stibioclaudetite (SbAsO3); PBEsol+D3(BJ) (remark: doubtful: it includes the strain energy of another functional's geometry); formation energy referenced to the P21/c phases of As2O3 and Sb2O3: -33.25 meV per atom
TaP (110) surface (#109), 4.7 Å thick film; WC; work function Φ: 4.8 eV
ordered In0.25Ga0.25Al0.5Sb (#8); MACE-MPA-0 (machine-learned potential); volume: 31 Å³/atom
PtIn2, (111)-oriented film, approximately 15 Å thick; DFT (PBEsol); work function Φ: 4.2 eV
NiAu (R-3m), (10-10) surface, 4.1 Å film; DFT (PBE); work function Φ: 5.1 eV
TiVO4 (010) surface (#31), 3.7 Å thick film; MACE-MPA-0+D3(BJ) (machine-learned potential); surface energy γ: 0.8 J/m2
ZrO2 (P42/nmc), (100) surface, 5.4 Å film; CHGNet 0.3.0 (machine-learned potential); surface energy γ: 1.3 J/m2; vs measured: ZrO2 (tetragonal, P42/nmc): mean surface energy = 0.9 J/m² (powder, nanostructure, surface enthalpy, nanocrystalline, area from XRD crystallite size, oxide melt solution calorimetry)
Cu3Sn (0001) surface (#194), 4.2 Å thick film; DFT (PBEsol); work function Φ: 4.5 eV
zinc-blende AlAs (F-43m); HSE06 hybrid DFT; theoretical largest eigenvalue gap in the neighborhood of the Fermi level: 2.165 eV; theoretical E_LUMO − E_HOMO: 2.165 eV; vs measured: band gap = 2.16 eV (298 K)
ordered Hf0.5Ti0.5O2 (#18), Zr on the Hf site (Zr(Hf)), sublattice concentration 1/4; DFT-LDA; theoretical largest eigenvalue gap in the neighborhood of the Fermi level: 2.649 eV; theoretical E_LUMO − E_HOMO: 2.649 eV; vs measured: Hf0.5Ti0.5O2 (orthorhombic, Pbcn): optical gap = 3.42 eV (nanostructure, nanocrystalline sputtered film, allowed indirect transition, optical transmission)
Ag2InGaTe4 (I-4); DFT (PBEsol); volume: 31 Å³/atom
rutile RuO2 (100) surface, 4.5 Å thick film; SevenNet-l3i5 (machine-learned potential); surface energy γ: 1.3 J/m2
HgIn (R-3m), (11-20) surface, 5.6 Å film; PBE+D3; theoretical energy band gap: 0.0 eV; vs measured: bulk HgIn (R-3m): band gap = 0 eV (a metal, no gap)
NiAgIn3 (P3m1), (11-20) surface, 7.0 Å film; PET-OMat-S (machine-learned potential); surface energy γ: 0.6 J/m2
ordered Mg0.5Zn0.5SiO3 (#8); DFT (PBEsol); theoretical density: 3.941 g cm⁻³; mean nearest-neighbour (NN) spacing: 1.706 angstrom; a: 12.73 angstrom; lattice parameter b: 2.898 angstrom; unit-cell edge length c: 5.608 angstrom; cell angle beta (conventional cell): 100.0 degrees
orthorhombic PtSi (010) surface, 9.1 Å thick film; DFT (PBEsol); theoretical energy band gap: 0.0 eV; vs measured: bulk PtSi (B31, Pnma): band gap = 0 eV (a metal, no gap)
Nb2TiC3 (Immm), (010) surface, 8.9 Å film; DFT (PBE); mean nearest-neighbour (NN) spacing: 2.130 angstrom; distance between the top and bottom atomic planes of the slab: 6.740 angstrom; minimum distance between any two atoms: 2.042 angstrom
cubic SrF2 (Fm-3m), (111) surface, 10.2 Å film; r2SCAN meta-GGA; EA: 0.9 eV
alpha-Mg3Sb2, neutral interstitial Li atom (Li(i)), supercell of 45 atoms, under magnesium-rich conditions; rev-vdW-DF2 (remark: doubtful: it includes the strain energy of another functional's geometry); defect formation energy: -0.2 eV
α-MgCl2 (#166); PBE+D3(BJ); formation energy per atom: -2.0 eV per atom; vs measured: formation enthalpy = -641.4 kJ/mol (298 K, experimental value from the JANAF tables)
AgTaS3 (#63), P on the S site (P(S)) (4-fold site), x_P = 8.33%; DFT (PBE); a: 3.366 angstrom; lattice parameter b: 14.40 angstrom; unit-cell edge length c: 7.751 angstrom; average distance from the dopant site to its 4 nearest neighbors: 2.495 angstrom; atomic volume change ΔΩ/Ω_0: -0.558 %
Ru2CoNi3Al6 (#65); DFT (PBE); average DOS within approximately ±0.4 eV of the Fermi level: 0.425 states/eV per atom
Mg2CdZn3O6 (Cm); AM05; theoretical largest eigenvalue gap in the neighborhood of the Fermi level: 0.850 eV; theoretical E_LUMO − E_HOMO: 0.850 eV
NaLi5Cl4Br2 (#12); PET-MAD-S 1.6 (machine-learned potential); VRH shear modulus G: 17.88 GPa; VRH Young's modulus: 44.87 GPa; highest phonon frequency at q = 0 for the cell used in the calculation: 368.5 1/cm; formation energy referenced to the Immm phases of Li3Cl2Br and Na3Cl2Br: 8.370 meV per atom; Hill-averaged Poisson ratio: 0.255; longitudinal wave velocity of the polycrystalline aggregate: 4.556 km/s
NaTaO3 (#148); r2SCAN+D3(BJ); formation energy per atom: -2.9 eV per atom; vs measured: NaTaO3 (orthorhombic perovskite, Pnma): formation enthalpy = -1378 kJ/mol (powder, 298 K, oxide melt solution calorimetry with thermochemical cycle)
FeB-type ZrSi (001) surface, 5.3 Å thick film; DFT (PBEsol); work function Φ: 4.0 eV
ordered Sn0.5Si0.5O2 (#4); DFT (PBEsol); volume: 15 Å³/atom
Al6SbP2As3 (#8); MACE-MPA-0 (machine-learned potential); volume: 23 Å³/atom
TaNbO5 (#11); DFT (PBE); minimum distance between any two atoms: 1.793 angstrom
ordered CaI1.5Br0.5 (#12); PET-OMat-S (machine-learned potential); transverse sound velocity v_t of the polycrystalline aggregate: 1.493 km/s; θ_D from elastic constants: 143.7 K
hexagonal BaTiO3 (#194); DFT (PBEsol) (remark: doubtful: it includes the strain energy of another functional's geometry); formation energy per atom: -3.2 eV per atom; vs measured: BaTiO3 (P4mm): formation enthalpy = -1659.8 kJ/mol (298 K)
ThNi2P2 (100) surface (#129), 4.1 Å thick film; r2SCAN meta-GGA; average DOS within approximately ±0.2 eV of the Fermi level: 0.449 states/eV per atom